When C6H4CdNO5P in No. 14 is calculated with hybrid DFT (HSE06), the calculated E<sub>g</sub>^dir is 3.90 eV and the calculated band gap with SOC is 3.90 eV.
When Br<sub>4</sub>CuMn in P2 is calculated with hybrid DFT (HSE06), the calculated E<sub>g</sub>^dir is 1.12 eV.
When AlI<sub>4</sub> in P-1 is calculated with r2SCAN+rVV10, the calculated E<sub>g</sub>^dir is 2.16 eV and the calculated band gap with SOC is 1.90 eV.
We ran hybrid DFT (HSE06) on O<sub>5</sub>Ta<sub>2</sub> in Cmcm and found that its calculated E<sub>g</sub>^dir is 4.82 eV, its calculated band gap with SOC is 4.67 eV and its calculated minimum direct band gap with spin-orbit coupling is 4.81 eV. When O5Ta2 (Amm2) is measured, the band gap is 4.0 eV (powder, diffuse reflectance). When O5Ta2 (phase not stated) is measured, the band gap is 3.9 eV.
We ran hybrid DFT (HSE06) on C<sub>10</sub>H<sub>21</sub>Br<sub>2</sub>N<sub>3</sub> in P2<sub>1</sub> and found that its calculated E<sub>g</sub>^dir is 5.22 eV and its calculated band gap with SOC is 5.12 eV.
When BK<sub>2</sub>NaO<sub>3</sub> in C2 is calculated with hybrid DFT (HSE06), the calculated E<sub>g</sub>^dir is 4.74 eV and the calculated band gap with SOC is 4.60 eV.
We ran hybrid DFT (HSE06) on Al<sub>6</sub>O<sub>11</sub>Sr<sub>2</sub> in Pnnm and found that its calculated E<sub>g</sub>^dir is 5.93 eV and its calculated band gap with SOC is 5.93 eV.
When SSeSn in P6<sub>3</sub>mc is calculated with hybrid DFT (HSE06), the calculated E<sub>g</sub>^dir is 1.80 eV, the calculated band gap with SOC is 1.32 eV and the calculated minimum direct band gap with spin-orbit coupling is 1.78 eV. In experiments on SSeSn (alloy, P-3m1), the band gap is 1.59 eV (nanostructure, diffuse reflectance).
When CoGaAlO4 in P4122 is calculated with hybrid DFT (HSE06), the calculated E<sub>g</sub>^dir is 4.04 eV.
When Ca<sub>2</sub>O<sub>8</sub>W<sub>3</sub> in Cm is calculated with r2SCAN+U, the calculated E<sub>g</sub>^dir is 1.97 eV, the calculated band gap with SOC is 1.74 eV and the calculated minimum direct band gap with spin-orbit coupling is 1.94 eV.
When Ba<sub>3</sub>O<sub>5</sub>P<sub>2</sub>U<sub>2</sub> in I4/mmm is calculated with hybrid DFT (HSE06), the calculated E<sub>g</sub>^dir is 1.54 eV.
We ran hybrid DFT (HSE06) on FeMgMnO<sub>4</sub> in P4<sub>1</sub>22 and found that its calculated E<sub>g</sub>^dir is 2.18 eV.
We ran hybrid DFT (HSE06) on FrLiPo<sub>2</sub>Zn in I-4m2 and found that its calculated E<sub>g</sub>^dir is 1.34 eV, its calculated band gap with SOC is 0.49 eV and its calculated minimum direct band gap with spin-orbit coupling is 0.49 eV.
We ran hybrid DFT (HSE06) on C7H6N2O8 in C2 and found that its calculated E<sub>g</sub>^dir is 3.47 eV and its calculated band gap with SOC is 3.30 eV.
We ran hybrid DFT (HSE06) on C<sub>15</sub>H<sub>12</sub>N<sub>2</sub>O<sub>6</sub> in P-1 and found that its calculated E<sub>g</sub>^dir is 3.87 eV and its calculated band gap with SOC is 3.87 eV.
We ran hybrid DFT (HSE06) on FeO<sub>6</sub>WZn<sub>2</sub> in P2<sub>1</sub>/c and found that its calculated E<sub>g</sub>^dir is 2.12 eV and its calculated band gap with SOC is 2.04 eV.